hexagonal V$_{4}$AuC$_{2}$P (P$\bar{6}$m2)
functional: r2SCAN+SOC
volume: 11.7 Å³ per atom

tetragonal copper tantalum nitride (CuTaN$_{2}$) (P4/mmm)
functional: PET-OMat-S (machine-learned potential)
volume: 10.2 Å³ per atom
expt.: CuTaN2 (R-3m): volume = 12.38 Å³/atom (293 K, diffraction)